SnS2 (space group Fd-3m)
functional: GGA-PBEsol
remark: without LO-TO splitting
highest zone-center phonon: 315 cm⁻¹
observed: SnS2 (P-3m1): highest zone-centre phonon 339 cm⁻¹ (single crystal, room-temperature far-infrared reflectivity)

trigonal Mg4SeTe3 (space group P3m1, No. 156), -1% biaxial strain in the (0001) plane
functional: LDA
remark: without LO-TO splitting
highest zone-center phonon: 313 cm⁻¹

rhombohedral SbI3 (space group R-3), +3% biaxial strain in the (0001) plane
functional: PBE+D3(BJ)
lowest optical phonon at the zone centre (negative if imaginary): 35.24 cm⁻¹
mean electronic relative permittivity: 7.271
long-wavelength refractive index (mean over directions): 2.697
observed: unstrained SbI3 (R-3): electronic permittivity 5.3 (in the basal plane), refractive index 2.78 (at 589 nm, 298 K)

hexagonal YIn2GaO6 (space group P-6m2, No. 187)
functional: MACE-MPA-0 (machine-learned potential)
volume: 13.6 Å³ per atom